Calculated properties

* cubic Mg3Ag in Pm-3n: r2SCAN mass density 3.72 g/cm³, formation energy with respect to competing phases 90 meV per atom, cohesion energy 2.04 eV per atom, DOS at the Fermi level 0.47 per eV per atom
* orthorhombic K2Cu2TiS4 in C222: HSE06 computed band gap Eg 2.60 eV; vs expt.: K2Cu2TiS4 (P42/mcm): band gap = 2.04 eV (optical absorption)
* tetragonal KBaAs in P4/nmm: r2SCAN+rVV10 computed band gap Eg 0.85 eV
* cubic IrSbTe in P2_13: r2SCAN mass density 10.94 g/cm³, formation energy with respect to competing phases -89 meV per atom, cohesion energy 4.46 eV per atom; vs expt.: density = 11.2 g/cm³ (pyrite type, 298 K, ordered, X-ray density)
* tetragonal rubidium tetrachlorochromate(II) (Rb2CrCl4) in I4/mmm: r2SCAN+U volume 29.1 Å^3/atom; vs expt.: volume = 29.78 Å³/atom (diffraction)
* tetragonal (NH4)2CoCl6 in I4/m: r2SCAN+rVV10 formation energy -0.73 eV per atom
* monoclinic Ni3Se4O10Cl2 in C2/m: r2SCAN+U magnetic moment 0.11 μB/atom
* rhombohedral Ti3TaNb3Mo in R3m: r2SCAN+rVV10 magnetic moment 0.00 μB/atom
* Gd2Th3C in R-3m: r2SCAN compression modulus 45 GPa
* triclinic K6Mn9Te4O24 in P-1: r2SCAN+U computed band gap Eg 1.65 eV
* monoclinic Ba2PuNbO6 in C2/m: r2SCAN formation energy -3.25 eV per atom
* trigonal Ba2CaAs2 in P3m1: r2SCAN+rVV10 volume 35.9 Å^3/atom